| Compound | Space group | Case | observed | Method | Remark | Result |
|---|---|---|---|---|---|---|
| NaScHf<sub>2</sub>S<sub>6</sub> (sodium scandium hafnium sulfide) | P-31m | V<sub>S</sub><sup>0</sup>, S-rich conditions | - | r2SCAN | - | defect formation enthalpy ΔH<sub>f</sub> 4.47 eV |
| CaNd<sub>2</sub>Al<sub>2</sub>O<sub>7</sub> (calcium neodymium aluminum oxide) | I4/mmm | - | - | HSE06 | - | mean atomic volume 11.4 Å³/atom |
| CsTh2AsP2 | P-3m1 | - | - | r2SCAN+rVV10 | - | mean atomic volume 31.3 Å³/atom |
| Ag<sub>7</sub>HgMnGa<sub>7</sub>O<sub>8</sub>S<sub>8</sub> | P1 | - | - | r2SCANh | the magnetic order is undecided | maximum local moment m<sub>max</sub> 4.03 Bohr magnetons; J<sub>s</sub> 0.10 T; energy of the lowest non-ferromagnetic order relative to the ferromagnetic state 0.0 meV per magnetic atom |
| Li<sub>2</sub>SrSiO<sub>4</sub> (001) surface | I-42m | - | - | r2SCAN | - | surface energy 1.01 J/m2 |
| Zn<sub>4</sub>P<sub>2</sub>BrCl | I-42m | - | - | r2SCAN | - | magnetic moment 0.00 μB per atom |
| FeAlCrO<sub>4</sub> (iron aluminum chromium oxide) | P4<sub>1</sub>22 | - | - | r2SCAN | - | maximum local moment m<sub>max</sub> 3.39 Bohr magnetons; J<sub>s</sub> 0.00 T; energy of the lowest non-ferromagnetic order relative to the ferromagnetic state -25 meV per magnetic atom |
| KSc21Zr4As20Te10 | C2/m | - | - | r2SCAN | - | relative area of the most exposed facet family in the Wulff construction 81 %; equilibrium morphology flatness 7.43; elongation of the Wulff shape 1.36; sphericity of the equilibrium crystal shape 0.46 |
| BaPd5Si | P4/mmm | - | - | a learned potential, on slabs that it relaxed and DFT didn't | - | mean surface energy γ of the equilibrium morphology (slabs relaxed by ML force field, not by DFT) 1.00 J/m2; fractional contribution of the dominant facet family to the Wulff surface area, using MLFF-relaxed rather than DFT-relaxed slabs 45 %; flatness of the equilibrium crystal shape from slabs relaxed with a machine-learning potential rather than DFT 1; Wulff shape elongation (MLIP-relaxed slabs, no DFT relaxation) 1.24; Wulff shape sphericity (MLIP-relaxed slabs, no DFT relaxation) 0.92 |
| K4Te2S | P42/mcm | - | - | r2SCAN | - | magnetic moment 0.00 μB per atom |
| CdSnAs<sub>2</sub> (cadmium tin arsenide) | Pbam | - | CdSnAs2 (I-42d): formation enthalpy -60.7 kJ/mol | r2SCAN+rVV10 | - | E<sub>f</sub> -0.14 eV per atom |
| RaSiP<sub>2</sub> | C2/c | - | - | r2SCANh | - | E<sub>f</sub> -0.80 eV per atom |
| Ca<sub>2</sub>As<sub>2</sub>O<sub>7</sub> | P2<sub>1</sub>/c | - | - | r2SCAN | - | mean atomic volume 13.5 Å³/atom |
| GdIn<sub>6</sub>GaSe<sub>20</sub> (gadolinium indium gallium selenide) | P2<sub>1</sub> | (001)-oriented surface | - | r2SCAN | - | surface energy 0.13 J/m2 |
| K<sub>2</sub>PbSnBr<sub>2</sub>Cl<sub>4</sub> | P2<sub>1</sub>/c | - | - | r2SCAN+rVV10 | - | shear modulus 8 GPa; tensile modulus 22 GPa |
| UTaC2 | P63/mmc | - | - | r2SCAN | - | E<sub>f</sub> -0.62 eV per atom |
| Lu<sub>7</sub>GeNb<sub>7</sub>WO<sub>32</sub> | P2 | - | - | r2SCAN | - | mean atomic volume 11.9 Å³/atom |
| Ca<sub>3</sub>B<sub>2</sub>N<sub>4</sub> | Cmce | - | - | r2SCAN | - | magnetic moment 0.00 μB per atom |
| GdBS<sub>3</sub> | Pna2<sub>1</sub> | - | - | r2SCAN | - | maximum local moment m<sub>max</sub> 6.98 Bohr magnetons; J<sub>s</sub> 0.00 T; energy of the lowest non-ferromagnetic order relative to the ferromagnetic state -1 meV per magnetic atom |
| ScCo3C | Pm-3m | - | - | r2SCAN | - | mean atomic volume 11.3 Å³/atom |
| Li<sub>4</sub>AgGaAs<sub>2</sub>Se | Cccm | - | - | HSE06 | - | magnetic moment 0.00 μB per atom |
| Sr2Al7Ge | P4/mmm | - | - | r2SCAN | - | incompressibility 56 GPa |
| NaGdCd<sub>10</sub>O<sub>8</sub>S<sub>4</sub> | P1 | - | - | r2SCAN | - | incompressibility 64 GPa |
| Sr<sub>3</sub>Ga<sub>2</sub>SnGe<sub>3</sub>O<sub>14</sub> | P321 | - | - | G0W0@r2SCAN (with r2SCAN's spin-orbit coupling added) | - | theoretical lowest direct G₀W₀ quasiparticle gap including SOC 5.35 eV; theoretical E<sub>g</sub>,dir − E<sub>g</sub> (G0W0+SOC) 0.14 eV |
| Nb2Co21C6 | Fm-3m | - | - | PBEsol | - | magnetic moment 0.57 μB per atom |
| Sc4Ir3Hg2 | Cmmm | - | - | r2SCAN | - | E<sub>f</sub> -0.85 eV per atom |
| LaAg<sub>2</sub>AlS<sub>4</sub> (lanthanum silver aluminum sulfide) | I222 | - | - | r2SCAN | - | r2SCAN-calculated ε<sub>inf</sub> 7.26 |
| AgCu15InB15S32 | P-4 | - | - | B3LYP | - | mean atomic volume 15.4 Å³/atom |
| W<sub>9</sub>Tc<sub>11</sub>Zn<sub>3</sub>Si<sub>37</sub> (tungsten technetium zinc silicide) | P4mm | - | - | r2SCAN | - | incompressibility 227 GPa |
| Ga3Al2O6(AsO4) | Pmn21 | - | - | G0W0@r2SCAN (with r2SCAN's spin-orbit coupling added) | - | theoretical lowest direct G₀W₀ quasiparticle gap including SOC 6.30 eV; theoretical E<sub>g</sub>,dir − E<sub>g</sub> (G0W0+SOC) 0.02 eV |
| orthorhombic Ta<sub>3</sub>N<sub>5</sub> | - | - | volume 12.73 Å³/atom (diffraction) | r2SCAN | - | mean atomic volume 12.8 Å³/atom |
| MoReSi<sub>4</sub> (molybdenum rhenium silicide) | P4/mmm | (101)-oriented surface | - | r2SCAN | - | surface energy 1.21 J/m2 |